DFT results

V5Mo3 (Pmm2); GGA-PBEsol; mean atomic volume: 13.8 Å³/atom
Ca1 S3 Sn2 (No. 139); LDA; ΔE_f: -1.12 eV per atom
C5 Sn4 (No. 87); GGA-PBEsol; ΔE_f: 1.69 eV per atom
L21 NbCo₂Al; r2SCAN+SOC; average DOS within approximately ±0.2 eV of the Fermi level: 0.211 states/eV per atom; largest single-site spin moment (m_max): 1.182 μ_B; magnitude of the largest atomic orbital magnetic moment: 0.032 μ_B; vs observed: ordered moment = 0.67 μB (for Co)
Ca1 Cd5 (No. 191), in the CaAu₅ lattice; WC; average DOS within approximately ±0.2 eV of the Fermi level: 0.346 states/eV per atom
Li1 Sc1 Te2 (No. 164); DSH; calculated direct gap E_g,dir: 2.456 eV
K2 Ni1 O2 Se2 Sr2 (No. 139); PBEsol+SOC; magnetization M: 0.13 μB per atom
tetragonal scheelite bismuth vanadate (No. 88), biaxially strained by +2% in the (001) plane; GGA-PBEsol; static k value: 71.5; vs observed: unstrained BiVO4 (C2/c): static permittivity = 68 (ceramic, microwave frequency)